Task: estimate the PET-MAD-S 1.6 (machine-learned potential) result for ordered PbSe0.25Te0.75 (R-3m) (uniaxial [11-20] strain of -1.5%).
Answer: volume 34 Å3/atom

Task: estimate the r2SCAN result for ordered AgAl0.5Ga0.5S2 (I-4).
Answer: harmonic average of the effective mass of holes over crystal directions 0.742 m_0, Voigt–Reuss–Hill shear modulus 20.33 GPa, Young's modulus (Voigt–Reuss–Hill average) 55.57 GPa, C11 91.17 GPa and C12 60.75 GPa

Q: What does optB88-vdW give for ordered GaTe0.25Se0.25S0.5 (P3m1)?
A: The enthalpy of formation is -0.6 eV atom⁻¹.

Task: estimate the LDA result for a sheet of Mo2SSe3.
Answer: harmonic average of the effective mass of holes over crystal directions 0.683 m_0

Task: estimate the PBEsol result for HfN (F-43m) (at 5 GPa).
Answer: DOS within ~0.2 eV of E_F 0.309 states/eV per atom and relative enthalpy ΔH vs. the P63/mmc polymorph 426.6 meV per atom

Task: estimate the optB88-vdW result for ZrS2 (zirconium disulphide) (P2_1/c) ((010) biaxial strain, ε = -0.8%).
Answer: calculated bandgap 0.5 eV
As measured, unstrained ZrS2 (P-3m1) has a band gap of 1.7 eV.

Q: What does PBEsol give for ordered Ta0.75Nb0.25Co2 (P3m1)?
A: The net magnetic moment μ is 0.0 μB per atom.

Q: What does PBE give for Ti2HgC2 (P4mm) (uniaxial [110] strain of +1.5%)?
A: The volume is 17 Å3/atom.

Task: estimate the PBE result for BaAl2 (P4/nmm).
Answer: bulk modulus B_0 25 GPa

Q: What does r2SCAN give for LiBF4 (lithium borofluoride) (Cmcm)?
A: The volume is 10 Å3/atom.
Experimentally, LiBF4 (P3121) has a volume of 12.67 Å³/atom (200 K, diffraction).

Q: What does PBEsol give for FeCoNi (Imm2) (uniaxial [100] strain of +1%)?
A: The first-shell Co bond distance (max.) is 2.496 Å and the mean lateral strain ε_lat is -0.316 %.

Q: What does PBEsol give for YScInN3 (Imm2)?
A: The volume is 13 Å3/atom.